formula	space group	functional	volume [Å³ per atom]	experimental value
ordered ZrTe0.5Se0.5	P-6m2, No. 187	optB86b-vdW	22	-
YCd2	I4/mmm, No. 139	PBE	25	YCd2 (P-3m1): volume = 24.09 Å³/atom (diffraction)
CsCu6P2	P4/mmm, No. 123	PBE	18	-
inverse spinel Zn2SnO4	Imma	r2SCAN	12	-
TaBeB	Imma	r2SCAN	10	-
MgGa2Se4	I-4	r2SCAN+rVV10	25	-
Tl2SnO3	Pnma, No. 62	r2SCAN+rVV10	17	-
Hf4CN3	Pm-3m, No. 221	r2SCAN	12	-
Ti5CuSb3	P63/mcm	r2SCAN	17	-
Sn3Te2I2	R-3m	r2SCAN	37	-
Y2C2H3	C2/m, No. 12	r2SCAN	11	-
LaInI4	C2/m, No. 12	r2SCAN+rVV10	46	-